DFT results

Ba3PbS4 (Pm-3m) was studied in B3LYP, where its computed band gap equals 2.84 eV.
CaF2-type CoSi<sub>2</sub> was studied in PET-OMat-S (machine-learned potential), where its volume per atom equals 12.8 Å^3/atom. In experiments on CoSi2 (Fm-3m), the volume is 12.87 Å³/atom (diffraction).
A 2D form of ordered NbS<sub>0.5</sub>Se<sub>1.5</sub> (on the lattice of Re2SSe3) was studied in r2SCAN, where its computed band gap equals 0.00 eV.
Within PBEsol, orthorhombic NbTi<sub>3</sub>Si<sub>8</sub> (Pmm2, #25) (-2% uniaxial strain along [100]) is found to have a lattice constant a of 3.449 Å, a lattice constant b of 3.595 Å, a c lattice constant of 13.51 Å, a ρ of 4.572 g/cc, an average nearest-neighbor distance of 2.487 Å and a distance from silicon to the closest atom in its first coordination shell of 2.396 Å.
Within LDA, PdNiGe2 (Pmc21) (-2.25% uniaxial strain along [010]) is found to have a N(E) within ~0.2 eV of E<sub>F</sub> of 0.240 states/eV per atom, an E<sub>strain</sub> of 2.648 meV per atom and a σ (uniaxial, tension positive) of -2.709 GPa.
Within vdW-DF-cx, rhombohedral ordered RuGe<sub>0.25</sub>Si<sub>0.75</sub> (R3, #146) (remark: doubtful: it includes the strain energy of another functional's geometry) is found to have an E<sub>f</sub> of -0.53 eV per atom.
Within LAK, monoclinic ordered NiPdGe<sub>0.5</sub>Si<sub>1.5</sub> (Pm, #6) (on the lattice of Pt2Pd2GeSi3) is found to have a N(E) within ~0.2 eV of E<sub>F</sub> of 0.310 states/eV per atom.
Within PW91, hexagonal K<sub>2</sub>S (P6<sub>3</sub>/mmc, #194) is found to have a computed min. direct gap of 2.063 eV.
Within LDA, defect chalcopyrite ZnGa<sub>2</sub>Te<sub>4</sub> is found to have a hole effective mass (harmonic mean over directions) of 0.185 m_e.
Within PBEsol, monoclinic Fe<sub>3</sub>Pt<sub>2</sub>Ni<sub>5</sub> (C2/m, #12) (+4.5% biaxial strain in the (001) plane) is found to have a net magnetic moment μ of 1.24 μB per atom.
Within PBE, monoclinic Ca<sub>11</sub>Zn<sub>4</sub>Fe<sub>2</sub>As<sub>12</sub> (C2/m, #12) is found to have a volume per atom of 23.1 Å^3/atom.
delta-TiH2 (Fm-3m) (-2.25% biaxial strain in the (110) plane, other dimensions held) was studied in PET-OMat-S (machine-learned potential), where its E<sub>strain</sub> equals 5.569 meV per atom and its mean in-plane stress (negative in compression) equals -6.115 GPa.
monoclinic CuSn<sub>4</sub>AuBi<sub>4</sub> (C2, #5) (+2.4% biaxial strain in the (001) plane) was studied in PBE, where its longest Sn bond length in the first coordination shell equals 3.439 Å and its out-of-plane strain ε<sub>⊥</sub> for the (001) orientation equals -2.102 %.
Fe2AsBr (P-6m2, hexagonal) (external pressure of 5 GPa) was studied in PBEsol, where its relative volume change equals -6.792 %.
tetragonal Ta<sub>4</sub>BC (I422, #97) (+6.75% shear strain between [001] and [100]) was studied in r2SCAN, where its N(E) within ~0.2 eV of E<sub>F</sub> equals 0.460 states/eV per atom, its E<sub>strain</sub> equals 30.87 meV per atom and its shear stress equals 11.12 GPa.
trigonal ordered In<sub>0.5</sub>Ga<sub>0.5</sub>Sb (P3m1, #156) (-1.5% uniaxial strain along [1-100]) was studied in PET-OMAD-S (machine-learned potential), where its volume per atom equals 31.3 Å^3/atom.
Within TPSS, cubic Mg<sub>4</sub>ZrN<sub>4</sub> (P-43m, #215) (+1.5% biaxial strain in the (001) plane) is found to have a computed min. direct gap of 2.618 eV.
Within PBE, w-BN (P63mc) (+0.75% biaxial strain in the (0001) plane) (remark: without LO-TO splitting) is found to have a highest Γ-point phonon frequency of 1106 cm^-1. In experiments on unstrained BN (hexagonal, AA' stacking, P63/mmc), the highest zone-centre phonon is 1367 cm⁻¹ (infrared spectroscopy).
Within PBE+D3, tetragonal ordered Cs<sub>0.5</sub>K<sub>0.5</sub>PbBr<sub>3</sub> (P4/mmm, #123) is found to have a computed band gap of 1.39 eV.
V2Co3Cu3 (C2/m) (-3% uniaxial strain along [001]) was studied in PET-OMat-S (machine-learned potential), where its volume per atom equals 11.4 Å^3/atom.
Within PBE, trigonal TiTaNb<sub>2</sub>Co<sub>8</sub> (P3m1, #156) is found to have a N(E) within ~0.4 eV of E<sub>F</sub> of 1.420 states/eV per atom, a spin polarization around the Fermi energy of -6.89 % and a maximum local spin moment of 0.569 Bohr magnetons.
orthorhombic Ru<sub>2</sub>Si (Pnma, #62) (-1% biaxial strain in the (100) plane) was studied in PET-OMat-S (machine-learned potential), where its E<sub>strain</sub> equals 3.659 meV per atom and its mean in-plane stress (negative in compression) equals -4.268 GPa.
rhombohedral LaBi<sub>2</sub>FeO<sub>6</sub> (R3, #146) was studied in PBE0, where its computed band gap equals 3.92 eV.
tetragonal HfWO<sub>5</sub> (I4mm, #107) was studied in PBE, where its volume per atom equals 19.6 Å^3/atom.
tetragonal ordered SrHf<sub>0.5</sub>Ti<sub>0.5</sub>O<sub>3</sub> (P4/m, #83) (-1.5% uniaxial strain along [001]) was studied in PBEsol, where its average transverse strain equals 0.438 %.
Within MACE-MPA-0 (machine-learned potential), trigonal FeRhNi<sub>2</sub> (P3m1, #156) is found to have a bulk modulus B of 183 GPa.
orthorhombic ZrSi<sub>2</sub>O<sub>6</sub> (C222, #21) (on the lattice of GeSi2O6) was studied in GLLB-SC, where its hole effective mass (harmonic mean over directions) equals 2.592 m_e.
A 2D form of ordered AlSe<sub>0.5</sub>S<sub>0.5</sub> (on the lattice of Ga2SeS) was studied in HSEsol, where its computed band gap equals 2.73 eV.
Within PBE0@PBE, GeSi7 (Pm) (+3% shear strain between [010] and [100]) is found to have a computed min. direct gap of 1.541 eV.
Within PBEsol, a sheet of GeSe (+1% biaxial strain in its plane) is found to have a lowest optical-branch frequency at the BZ center (negative for an imaginary mode) of 68.92 cm^-1.
Within MACE-MPA-0 (machine-learned potential), TiSiC2 (P3m1) is found to have a volume per atom of 11.7 Å^3/atom.
Within PET-OMAD-S (machine-learned potential), trigonal InAl<sub>2</sub>Sb<sub>3</sub> (P3m1, #156) is found to have a volume per atom of 30.8 Å^3/atom.